{"formula": "tetragonal SrReSbBi", "sg": "I4/mmm", "xc": "DFT (PBE)", "theoretical energy band gap [eV]": 0.00}
{"formula": "trigonal RuNi2Si6", "sg": "P-3m1", "xc": "rVV10", "atomic volume [Å³/atom]": 14.3}
{"formula": "Cs2BiSbO4", "sg": "P1", "xc": "DFT (PBEsol)", "atomic volume [Å³/atom]": 23.7}
{"formula": "ZrS2", "case": "atomically thin sheet, biaxial in-plane strain ε = +2%", "xc": "GFN1-xTB (tight binding)", "lowest Γ-point phonon frequency excluding acoustic modes (imaginary reported as negative) [cm^-1]": 146.6}
{"formula": "NaCl-type ScC", "xc": "PET-MAD-S 1.6 (machine-learned potential)", "atomic volume [Å³/atom]": 12.8}
{"formula": "rhombohedral LiSbTe2", "sg": "R-3m", "xc": "MACE-MPA-0 (machine-learned potential)", "c44 [GPa]": 16.30}
{"formula": "C16 Zr2Rh", "case": "-1.5% equibiaxial strain in (001)", "xc": "DFT (r2SCAN)", "atomic volume [Å³/atom]": 19.6}
{"formula": "CuNi4FeS8", "sg": "F-43m", "case": "-1% uniaxial strain along [111]", "xc": "DFT (PBEsol)", "theoretical energy band gap [eV]": 0.00}
{"formula": "orthorhombic Hf3ZrO8", "sg": "Cmmm", "xc": "DFT (PBEsol)", "remark": "doubtful", "CBM effective mass [mₑ]": 0.88}
{"formula": "FeSb", "sg": "P63/mmc", "xc": "DFT (LDA)", "remark": "not the ground state", "average DOS within approximately ±0.2 eV of the Fermi level [states/eV per atom]": 0.833, "Fermi-surface average of vF [10⁵ m/s]": 3.547, "degree of spin polarisation around EF [%]": -27.74, "max. atomic spin moment ms [Bohr magnetons]": 0.985}
{"formula": "cubic ZrSi5N8", "sg": "F-43m", "xc": "GFN1-xTB (tight binding)", "Hill shear modulus [GPa]": 98.94, "VRH Young's modulus [GPa]": 257.3, "c11 [GPa]": 330.4, "c12 [GPa]": 156.7, "c44 [GPa]": 107.9}
{"formula": "rhombohedral PtTe", "sg": "R-3m", "xc": "DFT (LDA)", "atomic volume [Å³/atom]": 22.3, "experiment": "volume 22.65 Å³/atom (diffraction)"}
{"formula": "NiAs-type CrTe", "sg": "P63/mmc", "case": "spins ferromagnetic", "xc": "DFT (r2SCAN)", "atomic volume [Å³/atom]": 23.7, "experiment": "CrTe (P63/mmc): volume 21.31 Å³/atom (diffraction)"}
{"formula": "tetragonal MgZnO2", "sg": "P-4m2", "xc": "DFT (PBEsol)", "theoretical direct band gap [eV]": 1.799, "experiment": "MgZnO2 (alloy, P63mc): band gap 4.5 eV (film)"}
{"formula": "rhombohedral Cd7S6Se", "sg": "R3m", "xc": "DFT (PBE)", "cell parameter a [Å]": 4.221, "c-axis lattice parameter [Å]": 72.43, "ρ [g/cc]": 4.718, "mean nearest-neighbor separation [Å]": 2.575, "minimum first-shell coordination distance d_min of Cd [Å]": 2.563, "first-shell Cd bond distance (max.) [Å]": 2.679}
{"formula": "hexagonal Co6ZrPtGe5", "sg": "P-6m2", "xc": "DFT (PBEsol)", "formation enthalpy [eV/atom]": -0.31}
{"formula": "rhombohedral MgZnSn2O6", "sg": "R3", "xc": "SevenNet-l3i5 (machine-learned potential)", "atomic volume [Å³/atom]": 11.8}
{"formula": "tetragonal SnO", "case": "P4/nmm starting geometry", "xc": "DFT (r2SCAN)", "remark": "doubtful: it includes the strain energy of another functional's geometry", "formation enthalpy [eV/atom]": -1.43, "experiment": "formation enthalpy -68.4 kcal/mol (single crystal, 298 K)"}
{"formula": "rock-salt ZnS", "xc": "optB88-vdW", "B0 [GPa]": 88, "experiment": "bulk modulus 103.6 GPa (6-coordinate, high-pressure phase)"}
{"formula": "fluorite-type SrCl2", "sg": "Fm-3m", "xc": "DFT (PBEsol)", "cell parameter a [Å]": 6.917, "ρ [g/cc]": 3.182, "mean nearest-neighbor separation [Å]": 2.995, "experiment": "a = 6.98 Å (C1 (fluorite or antifluorite type)), density 3.052 g/cm³ (cubic, 298 K)"}
{"formula": "rhombohedral CdZnS2", "sg": "R3m", "case": "-2% equibiaxial strain in (0001)", "xc": "AM05", "theoretical energy band gap [eV]": 1.33}
{"formula": "Ga2AlPAs2", "sg": "I-4m2", "xc": "DFT (PBEsol)", "B0 [GPa]": 75}
{"formula": "RhCo4Ni", "sg": "P3m1", "case": "+2.25% uniaxial strain along [1-100]", "xc": "PET-OMat-S (machine-learned potential)", "elastic strain energy [meV per atom]": 4.905, "tension-positive uniaxial stress [GPa]": 5.950}
{"formula": "SnSe", "case": "atomically thin sheet", "xc": "DFT (PBE)", "electron affinity [eV]": 3.41}
{"formula": "B31 NiSi", "xc": "DFT (PBEsol)", "atomic volume [Å³/atom]": 11.8, "experiment": "volume 12.15 Å³/atom (diffraction)"}
{"formula": "CsCl-type RbCl", "case": "+2% equibiaxial strain in (111)", "xc": "GW (G0W0 from PBE)", "theoretical energy band gap [eV]": 7.43, "experiment": "unstrained RbCl (NaCl structure, Fm-3m): band gap 8.35 eV"}
{"formula": "Ba2SrTi3O9", "sg": "Cmm2", "xc": "LDA+U", "remark": "doubtful: this method may have relaxed the cell to another structure than the given one", "atomic volume [Å³/atom]": 12.2}
{"formula": "tetragonal InAlP2", "sg": "P-4m2", "case": "+1.6% (001) biaxial strain, out-of-plane dimension fixed", "xc": "DFT (r2SCAN)", "remark": "without LO-TO splitting", "highest optical phonon frequency at Γ [cm^-1]": 392}
{"formula": "orthorhombic BiCoO2S", "sg": "Pmm2", "xc": "optB88-vdW", "max. atomic spin moment ms [Bohr magnetons]": 1.858}
{"formula": "Ti2HfCN2", "sg": "P3m1", "xc": "DFT (PBEsol)", "atomic volume [Å³/atom]": 10.3}
{"formula": "monoclinic AlGaHfMoO8", "sg": "Cm", "case": "-2.4% equibiaxial strain in (010)", "xc": "DFT (r2SCAN)", "cell parameter a [Å]": 12.17, "cell parameter along the b axis [Å]": 3.864, "c-axis lattice parameter [Å]": 6.337, "ρ [g/cc]": 5.832, "mean nearest-neighbor separation [Å]": 1.832, "minimum first-shell coordination distance d_min of Mo [Å]": 1.757}
{"formula": "NaLiNbO2", "sg": "P3m1", "xc": "MACE-MPA-0 (machine-learned potential)", "lowest Γ-point phonon frequency excluding acoustic modes (imaginary reported as negative) [cm^-1]": 113.1}